Computed values

* zinc-blende InSb (F-43m), (110) surface, 18.4 Å film: WC (remark: doubtful: it includes the strain energy of another functional's geometry) surface energy σ 0.47 J m⁻²
* Cu3VSe4 (P-43m): LDA (remark: doubtful: it includes the strain energy of another functional's geometry) ΔEf -0.45 eV per atom
* Mg2CdZn2O5 (Cm): HSE06 theoretical largest spacing between adjacent energy levels near the Fermi level 2.700 eV, theoretical HOMO-LUMO gap 2.700 eV
* Li4Mg4AsP3 (P-43m, cubic): PBEsol+D3(BJ) (remark: doubtful: it includes the strain energy of another functional's geometry) ΔEf -0.77 eV per atom
* Ca2AsP5 (Cm): optB88-vdW atomic volume 21.0 Å3/atom
* AlAsN2O (Cc), Hg substituting for Al, 1 in 6: PBEsol cell parameter a 9.515 Å, lattice parameter b 5.831 Å, cell parameter along the c axis 5.081 Å, average bond length at the dopant site (4 nearest neighbors) 2.187 Å, relative variation of the volume per atom 2.424 %
* AgPS3 (C2/m), (110) surface, 5.7 Å film: SevenNet-0 (machine-learned potential) surface energy σ 0.01 J m⁻²
* CsCl-type CsI (Pm-3m), (110) surface, 9.6 Å film: PBE ionization potential 4.88 eV; vs experiment: CsI (Pm-3m): ionisation energy 6.45 eV (photoelectric threshold)
* In2NP (11-20) surface (P3m1, trigonal), 3.8 Å thin film: PBEsol theoretical electronic band gap 1.58 eV
* LaCo2Ge (R-3m), neutral La vacancy, 32-atom cell, from the pure elements: LDA formation energy 4.15 eV
* GeSb2Se4 (R3m, rhombohedral), two-dimensional crystal, 1 layer thick: optB88-vdW (remark: doubtful: the gap is so narrow that the bands may be crossed or inverted) theoretical Eg^dir 0.347 eV
* β-InGaO3 (100) surface, 19.4 Å thin film: SevenNet-0 (machine-learned potential) surface energy σ 0.37 J m⁻²
* Co (111) surface (Fm-3m, cubic), 8.0 Å thin film: PBEsol avg. NN distance rNN 2.395 Å, slab thickness d between the centres of the outermost atoms 5.923 Å, smallest interatomic separation 2.395 Å
* Ca3SiO (Imma, orthorhombic), V_Si (q = 0), 30-atom simulation cell: PBE net spin magnetization integrated over the cell 0.000 μB, maximum local spin moment 0.000 μB
* Ca2SrPBi (P4/mmm), (110) surface, 12.3 Å film: PBE avg. NN distance rNN 2.931 Å, slab thickness d between the centres of the outermost atoms 9.334 Å, smallest interatomic separation 2.699 Å
* TiPN3 (Amm2, orthorhombic), V_P (q = 0), 30-atom simulation cell, with respect to the elemental phases: PBE (remark: doubtful: it includes the strain energy of another functional's geometry) formation energy 4.31 eV
* TaNbO5 (Pm, monoclinic), Zr_Ta, sublattice concentration 1/4: PBEsol cell parameter a 3.862 Å, lattice parameter b 3.868 Å, cell parameter along the c axis 6.867 Å, average bond length at the dopant site (6 nearest neighbors) 2.078 Å, relative variation of the volume per atom 1.420 %
* LiSbTe2 (P-3m1, trigonal): PBE (remark: doubtful: it includes the strain energy of another functional's geometry) ΔEf -0.43 eV per atom
* CaMgC2N4 (010) surface (C2/m, monoclinic), 3.4 Å thin film: PBEsol avg. NN distance rNN 1.462 Å, slab thickness d between the centres of the outermost atoms 2.047 Å, smallest interatomic separation 1.230 Å
* kyanite (Al2SiO5) (P-1), V substituting for Si (site 2 of 2), 1 in 4: r²SCAN cell parameter a 5.586 Å, lattice parameter b 7.170 Å, cell parameter along the c axis 7.916 Å, average bond length at the dopant site (4 nearest neighbors) 1.780 Å, relative variation of the volume per atom 2.048 %
* In4AlGa3O12 (R3, rhombohedral): MACE-MPA-0 (machine-learned potential) bulk modulus K 176 GPa
* Ga3Se2S (Cm, monoclinic): PBE+D3(BJ) atomic volume 23.7 Å3/atom
* ordered W0.75Mo0.25O3 (P4, tetragonal): PBEsol cell parameter a 5.223 Å, cell parameter along the c axis 7.901 Å
* α-quartz SiO2 (0001) surface (P3221, trigonal), 10.9 Å thin film: r2SCAN+D3(BJ) theoretical Eg^dir 4.511 eV; vs experiment: bulk SiO2 (P42/mnm): optical gap 8.75 eV (single crystal, 290 K, optical absorption threshold)